1. Ti5ZnSb3 (P63/mcm, no. 193): DFT (PBE) V/N 18 A^3/atom
2. double perovskite cesium silver indium bromide: HSE06 hybrid DFT calculated direct gap Eg^dir 1.28 eV; vs expt.: optical gap 2.36 eV (powder, diffuse reflectance)
3. Li3Mn5N8 (R-3m, no. 166): r2SCAN meta-GGA mass per unit volume 4.96 g/cm3, energy above the convex hull of competing phases 43 meV per atom, energy of cohesion 4.23 eV/atom, total DOS at the Fermi energy 0.36 per eV per atom
4. LaTiTaO6 (C2, no. 5): HSE06 hybrid DFT calculated direct gap Eg^dir 5.38 eV
5. barium iodide (Fm-3m, no. 225): r2SCANh V/N 48 A^3/atom; vs expt.: BaI2 (Pnma): volume 42.18 Å³/atom (diffraction)
6. IrPb (P6/mmm, no. 191): r2SCAN meta-GGA magnetization M 0.0 μB/atom
7. LuPd2Zn (Fm-3m): DFT (PBE) heat of formation -0.7 eV/atom
8. YGe3 (Cmmm): r2SCAN meta-GGA mass per unit volume 6.15 g/cm3, energy above the convex hull of competing phases 46 meV per atom, energy of cohesion 4.41 eV/atom, total DOS at the Fermi energy 0.27 per eV per atom